DFT results

* WNbS₄, neutral Nb vacancy in a sheet, 36-atom host supercell, chemical potentials taken from the elemental phases: DFT (PBEsol) (remark: doubtful: it includes the strain energy of another functional's geometry) ΔE_f 7.00 eV
* PbAl [#12], (100) slab, film 5.3 angstroms in thickness: BLYP DOS near E_F (about ±0.2 eV) 0.565 states/eV per atom
* baddeleyite (zirconia), neutral O vacancy (4-fold site), supercell of 24 atoms: PBE0@PBE theoretical maximum bandgap in the neighbourhood of the Fermi energy 3.200 eV, theoretical energy of the lowest unoccupied state relative to the highest occupied state 2.676 eV [measured: undoped ZrO2 (P21/c): band gap 5.5 eV]
* Cu2SeO5 [C2/m]: DFT (PBE) ΔH_f -0.54 eV atom⁻¹
* orthorhombic tin monosulfide [#62]: HSE06@PBE theoretical E_g 1.41 eV [measured: band gap 1.08 eV (300 K, optical absorption)]
* AgCo [#187], (112̄0) slab, film 4.1 angstroms in thickness: RPBE magnetic moment per atom 0.93 μ_B/atom
* ordered Ge₀.₂₅Si₀.₇₅ [#5], (100) slab, H-terminated 13.5 Å slab: DFT (PBEsol) theoretical E_g 0.00 eV
* NiCoGe₂ [#26], (010) slab, film 5.9 angstroms in thickness: r2SCAN meta-GGA surface energy σ 2.04 J m⁻²